Computed values

crystal & symmetry & functional & remark & result & experimental value \\
\hline
Y2O2Te & I4/mmm & r2SCAN & - & optical dielectric constant 6.30; ε_ionic 16.9; refractive index (RI) 2.51; birefringence 0.300; reflectance R (hν < Eg) 0.185; electronic dipole polarizability 14.6 Å³ per formula unit & - \\
β-copper tetraborate & - & HSE06 & - & optical dielectric constant 3.23; refractive index (RI) 1.80; birefringence 0.087; reflectance R (hν < Eg) 0.081; electronic dipole polarizability 9.09 Å³ per formula unit & - \\
Sn₃GeO₅ & P2₁ & r2SCAN & - & optical dielectric constant 5.50; ε_ionic 20.9; refractive index (RI) 2.34; birefringence 0.076; reflectance R (hν < Eg) 0.162; electronic dipole polarizability 21.2 Å³ per formula unit & - \\
Al₃InN₄ & Cm & r2SCAN & - & optical dielectric constant 4.81; ε_ionic 4.29; refractive index (RI) 2.19; birefringence 0.067; reflectance R (hν < Eg) 0.140; electronic dipole polarizability 12.4 Å³ per formula unit & - \\
BeHgTe₂ & I4̄2d & HSE06 & - & optical dielectric constant 8.82; refractive index (RI) 2.97; birefringence 0.137; reflectance R (hν < Eg) 0.246; electronic dipole polarizability 19.1 Å³ per formula unit & - \\
C12H8CdN2O4S & P-421m & r2SCAN and r2SCAN+rVV10 & has imaginary modes & optical dielectric constant 2.88; refractive index (RI) 1.70; birefringence 0.421; reflectance R (hν < Eg) 0.067; electronic dipole polarizability 31.0 Å³ per formula unit; maximum polar-mode LO frequency ωLO 3216 cm-1 & - \\
CdCu₂SiTe₂Se₂ & Fmm2 & r2SCAN and r2SCAN+rVV10 & - & optical dielectric constant 9.74; ε_ionic 2.39; refractive index (RI) 3.12; birefringence 0.114; reflectance R (hν < Eg) 0.265; electronic dipole polarizability 35.2 Å³ per formula unit & - \\
HgAsP & P3m1 & HSE06 & - & optical dielectric constant 13.7; refractive index (RI) 3.70; birefringence 0.675; reflectance R (hν < Eg) 0.330; electronic dipole polarizability 14.5 Å³ per formula unit & - \\
PtLaSr₂O₆ & P2₁/c & HSE06 & - & optical dielectric constant 5.99; refractive index (RI) 2.45; birefringence 0.302; reflectance R (hν < Eg) 0.176; electronic dipole polarizability 22.1 Å³ per formula unit & - \\
Ga₂Se₂S & Cc & r2SCAN & - & optical dielectric constant 6.21; ε_ionic 3.88; refractive index (RI) 2.49; birefringence 0.100; reflectance R (hν < Eg) 0.183; electronic dipole polarizability 18.5 Å³ per formula unit & - \\
Li2PbO3 & C2/c & r2SCAN & - & optical dielectric constant 4.25; ε_ionic 34.7; refractive index (RI) 2.06; birefringence 0.196; reflectance R (hν < Eg) 0.120; electronic dipole polarizability 8.07 Å³ per formula unit & - \\
thoreaulite (Ta₂SnO₆) & - & r2SCAN & - & optical dielectric constant 5.58; ε_ionic 53.8; refractive index (RI) 2.36; birefringence 0.191; reflectance R (hν < Eg) 0.164; electronic dipole polarizability 16.8 Å³ per formula unit & refractive index 2.499 (at 589 nm, greatest principal value) \\
SrCaMnTe3 & Cmcm & r2SCAN+rVV10 and PBEsol+U & - & optical dielectric constant 7.11; ε_ionic 5.71; refractive index (RI) 2.67; birefringence 0.066; reflectance R (hν < Eg) 0.207; electronic dipole polarizability 30.6 Å³ per formula unit & - \\
GeTaF₇ & P2₁ & r2SCAN and r2SCAN+rVV10 & - & optical dielectric constant 2.78; ε_ionic 10.6; refractive index (RI) 1.67; birefringence 0.050; reflectance R (hν < Eg) 0.062; electronic dipole polarizability 10.4 Å³ per formula unit & - \\
w-boron arsenide & - & HSE06 & - & optical dielectric constant 8.79; refractive index (RI) 2.96; birefringence 0.092; reflectance R (hν < Eg) 0.246; electronic dipole polarizability 4.71 Å³ per formula unit & BAs (F-43m): refractive index 3.04 (at 908 nm, Fabry-Perot interference) \\
Te₂Se & P6₃mc & r2SCAN and r2SCAN+rVV10 & - & optical dielectric constant 26.9; ε_ionic 104; refractive index (RI) 5.19; birefringence 1.505; reflectance R (hν < Eg) 0.458; electronic dipole polarizability 19.6 Å³ per formula unit & - \\